r²SCAN run on RuPtAgAl in F4̄3m finished: phonon-limited resistivity at 300 K = 21 μΩ cm
r²SCAN run on NaLi₂Bi in Fm3̄m finished: energy of formation = -0.6 eV/atom
HSE06 run on YGaN₂ in P4̄m2, at 7.5 GPa finished: theoretical band gap = 1.6 eV
PET-OMAD-S (machine-learned potential) run on Ba2AsCl in R-3m finished: bulk modulus = 27 GPa
PBEsol run on NaNCO in R3m, biaxial ε∥ = +1%, (0001) plane finished: volume = 14 Å³/atom; vs experiment: unstrained NaNCO (R3m): volume 13.93 Å³/atom (diffraction)
PET-OMAD-S (machine-learned potential) run on Lu₂HfB₆ in R3̄m finished: shear modulus (Hill average) = 178.1 GPa, Young's modulus (Hill average) = 416.8 GPa, highest zone-centre vibration of the computed cell = 757.1 cm⁻¹, energy of mixing from LuB2 and HfB2 in the P6/mmm structure = 6.589 meV/atom, Poisson's ratio (Hill average) = 0.170, longitudinal speed of sound in a polycrystal = 6.497 km/s
r²SCAN run on ceria (CeO₂), biaxial ε∥ = -0.75%, (001) plane (remark: doubtful) finished: mean electron mass = 3.21 m_e
revPBE+D3(BJ) run on hcp Li in P63/mmc finished: volume = 17 Å³/atom; vs experiment: volume 21.34 Å³/atom (78 K, diffraction)
PBEsol run on alpha′-Ag3In in Pm-3m finished: density of states within about 0.2 eV of the Fermi level = 0.290 states/eV per atom, mean Fermi velocity = 12.45 10⁵ m/s, Drude plasma energy (mean over directions) = 8.427 eV, resistivity times mean free path, ρλ (mean over directions) = 9.086 10⁻¹⁶ Ω m²
optB88-vdW run on SrCa₃Zn₂N₄ in Amm2 (remark: doubtful: it includes the strain energy of another functional's geometry) finished: energy of formation = -0.9 eV/atom
PET-MAD-S 1.6 (machine-learned potential) run on YScGaN₃ in P3m1 finished: energy of formation = -1.4 eV/atom
SCAN run on HgInO₂ in P6₃/mmc finished: volume = 16 Å³/atom